DFT results

When TiSb (Fm3̄m) is calculated with GGA-PBE, the cell volume per atom is 21.9 A^3/atom. When TiSb (P63/mmc) is measured, the volume is 22.91 Å³/atom (diffraction). When Cs₂Nb₂I₃Br₃ (Amm2) (+0.5% (001) biaxial strain) is calculated with SevenNet-l3i5 (machine-learned potential) (remark: without LO-TO splitting), the highest-frequency Γ mode without LO–TO splitting is 274 1/cm. When Rb₂Ge₂Br₃I₃ (Cm) (fixed Cs₂Ge₂Br₃I₃ cell) is calculated with HSE06@PBE, the calculated minimum direct band gap is 0.856 eV. When SiSn (I4̄m2) is calculated with GGA-PBE, the cell volume per atom is 22.4 A^3/atom. When CuS (P42/mmc) (at 20 GPa) is calculated with PET-MAD-S 1.6 (machine-learned potential) (remark: without LO-TO splitting), the highest-frequency Γ mode without LO–TO splitting is 450 1/cm. In experiments on CuS (P63/mmc), the highest zone-centre phonon is 475 cm⁻¹ (film, Raman spectroscopy). We ran HSE06@PBE on YNbO₄ (P2/c) (-2% (010) biaxial strain) and found that its calculated minimum direct band gap is 5.743 eV. Experimentally, unstrained YNbO4 (C2/c) has an optical gap of 4.3 eV (luminescence excitation spectrum). We ran GGA-PBE on TiWRu2 (Pmma) (on the lattice of TiTaRu2) and found that its density of states N(E) averaged over approximately EF ± 0.2 eV is 0.641 states/eV per atom. We ran PBE+D3(BJ) on GeSi2O6 (C2) (+2% biaxial strain in the (001) plane) and found that its calculated minimum direct band gap is 4.734 eV.